First-principles data

When cubic OsIr7Al8 (space group Pm-3m) is calculated with r2SCAN, the calculated band-gap energy is 0.0 eV.
When rhombohedral B2O3NH3 (space group R3) is calculated with an optimally tuned hybrid, the calculated band-gap energy is 8.4 eV.
We ran HSE06 on tetragonal Ga2Te5 (space group I4/m) and found that its calculated band-gap energy is 1.5 eV. As measured, Ga2Te5 (I4/m) has a smallest direct gap of 1.36 eV (film, optical absorption corrected for scattering).
We ran HSE06 on monoclinic Ca3V2O8 (space group C2/m) and found that its calculated band-gap energy is 5.2 eV. When Ca3V2O8 (R3c) is measured, the band gap is 3.55 eV (powder, UV-vis diffuse reflectance).
We ran G0W0 with spin-orbit coupling on tetragonal Cd2ZnBeS4 (space group I-4) and found that its calculated band-gap energy is 3.5 eV.
When SrSnS3 (space group Pnma) is calculated with HSE06+D3, the calculated band-gap energy is 1.6 eV.
We ran HSE06 on rhombohedral RaTcO3 (space group R-3m) and found that its calculated band-gap energy is 2.8 eV.
When trigonal HgGa2Si6Se2 (space group P-3m1) is calculated with TASK, the calculated band-gap energy is 1.4 eV.
When orthorhombic MnV5O12 (space group Amm2) is calculated with r²SCANh, the calculated band-gap energy is 0.8 eV.
We ran r²SCAN+rVV10 on La3Mg2As2S2 (space group R-3m) and found that its calculated band-gap energy is 0.0 eV.
We ran r²SCAN+rVV10 on ScHf2Ti3CuTe2 (space group Amm2) and found that its calculated band-gap energy is 0.0 eV.
We ran r2SCAN on Cs2CuNbTe4 (space group Pbcm) and found that its calculated band-gap energy is 1.0 eV.
When K6Ta3Nb3O12(BO3)4 (space group Pm) is calculated with r2SCAN, the calculated band-gap energy is 2.9 eV.
We ran HSE06 on triclinic K11Bi5O12 (space group P1) and found that its calculated band-gap energy is 1.7 eV.
When orthorhombic TiO2 (space group Pbcn) is calculated with DD-r²SCANH, the calculated band-gap energy is 4.0 eV. When TiO2 (anatase, I41/amd) is measured, the band gap is 3.2 eV.
We ran HSE06 on monoclinic Pb3BiAuS5 (space group Cm) and found that its calculated band-gap energy is 0.5 eV.
When orthorhombic Ho3OsO7 (space group C222_1) is calculated with HSE06 (remark: 4f levels left out), the calculated band-gap energy is 2.3 eV.
We ran HSE06 on rhombohedral K2Cu3S2F (space group R-3m) and found that its calculated band-gap energy is 2.4 eV.
We ran GW (G0W0 from r²SCAN) on monoclinic In3GaS4 (space group Pm) (start: r²SCAN) and found that its calculated band-gap energy is 2.3 eV.
When LiDy2NbO6 (space group R3) is calculated with HSEsol (remark: 4f levels left out), the calculated band-gap energy is 5.6 eV.
We ran HSE06 on orthorhombic LiGa6Si (space group Cmc2_1) and found that its calculated band-gap energy is 1.3 eV.
We ran r2SCAN on orthorhombic Na5NiO4 (space group Pbca) and found that its calculated band-gap energy is 1.4 eV.
We ran PBEsol on trigonal TiW2O6F3 (space group P3m1) and found that its calculated band-gap energy is 0.0 eV.
When orthorhombic Ca2CdBi2 (space group Pnma) is calculated with r²SCAN+rVV10, the calculated band-gap energy is 0.5 eV.